Computed values

formula & symmetry & case & theory & result & expt. \\
\hline
MgCd4O5 & I4/m & +2% biaxial strain in the (100) plane, other dimensions held & DFT (PBEsol) & computed band-gap energy 0.00 eV & - \\
triclinic Mg2Zn3CdSe4Te2 & No. 1 & - & r2SCAN meta-GGA & conduction-band effective mass 0.15 m_e & - \\
chalcostibite CuSbS2 & Pnma & +1.2% uniaxial strain along [100] & HSE06 hybrid DFT & computed minimum direct band gap 1.701 eV; energy difference ΔE with respect to the unstrained lattice 0.842 meV per atom; uniaxial tensile stress (negative in compression) 1.061 GPa & unstrained CuSbS2 (Pnma): smallest direct gap 1.6 eV (300 K, optical absorption) \\
CsGaSe2 & C2/c & - & HSE06 hybrid DFT & computed minimum direct band gap 3.560 eV & - \\
monoclinic In3AlN3As & No. 8 & - & r2SCAN meta-GGA & lowest Γ-point phonon frequency excluding acoustic modes (imaginary reported as negative) 49.23 1/cm & - \\
hexagonal scandium antimonide & No. 194 & - & r2SCAN+rVV10 & DOS within ~0.2 eV of EF 0.189 states/eV per atom; ⟨vF⟩ 5.018 10⁵ m/s & - \\
ZrS3 & P21/m & +1.5% uniaxial strain along [100] & MACE-MPA-0+D3(BJ) (machine-learned potential) & energy difference ΔE with respect to the unstrained lattice 1.544 meV per atom; uniaxial tensile stress (negative in compression) 1.553 GPa & - \\
SiP & P-3m1 & -2% biaxial strain in the (0001) plane & HSE06+D3(BJ) & computed band-gap energy 1.13 eV & unstrained SiP (Cmc21): band gap 1.71 eV \\
orthorhombic NbVPd8 & No. 65 & - & r2SCAN meta-GGA & cell volume per atom 15.0 Å³/atom & - \\
MgZn3S4 & C2/m & - & LC-ωPBE & lowest Γ-point phonon frequency excluding acoustic modes (imaginary reported as negative) -50.96 1/cm & - \\
monoclinic Pb7Sn3 & No. 12 & - & SevenNet-0 (machine-learned potential) & E_form 0.01 eV/atom & - \\
monoclinic Sr3VO4 & No. 13 & - & DFT (PBEsol) & cell volume per atom 14.5 Å³/atom & - \\
monoclinic C6Br4O6Ru2 & No. 12 & under 1 GPa & rVV10 & cell volume per atom 18.2 Å³/atom & - \\
rhombohedral BiAlO3 & No. 161 & - & TASK & computed band-gap energy 4.20 eV & - \\
tetragonal Rb2Mg2PBi & No. 99 & - & HSE06 hybrid DFT & computed band-gap energy 1.22 eV & - \\
orthorhombic Al5As3O3 & No. 25 & - & SCAN & E_form -1.56 eV/atom & - \\